First-principles data

[PET-OMat-S (machine-learned potential)] Pd4NiCuGa2 (P4/mmm): lowest zone-centre optic mode frequency (negative when imaginary) = 10.63 cm^-1
[HSE03] CuInSb (I4mm): volume = 21.7 A^3/atom
[HSE06+D3] As4Te5 (P21/m), at 1 GPa: a-axis lattice constant = 7.812 Å, lattice constant b = 8.563 Å, lattice parameter c = 8.543 Å, mass density = 5.565 g/cm3, mean nearest-neighbor separation = 2.566 Å, shortest bond length from As to its first coordination sphere = 2.485 Å
[PBEsol] MnAl2TiO6 (R3), +1% biaxial strain in the (0001) plane (remark: not the ground state): magnetization M = 0.50 μ_B/atom
[r²SCAN] In4NP2Sb (Pmm2): mass density = 5.499 g/cm3, mean nearest-neighbor separation = 2.477 Å, a-axis lattice constant = 4.132 Å, lattice constant b = 4.150 Å, lattice parameter c = 11.57 Å, average distance from the In site to the atoms in its nearest-neighbour shell = 2.505 Å
[HSEsol] MnScCl5 (C2/c), up-up-down-down spin configuration: magnetization M = 0.00 μ_B/atom
[rVV10] Sb2Se2Te (R-3m): volume = 30.0 A^3/atom [expt.: Sb2Se2Te (R3m): volume = 28.79 Å³/atom (diffraction)]
[LDA] rocksalt GaTe (Fm-3m), at 6 GPa: theoretical bandgap = 0.00 eV [expt.: GaTe (C2/m) at ambient pressure: band gap = 1.69 eV (298 K)]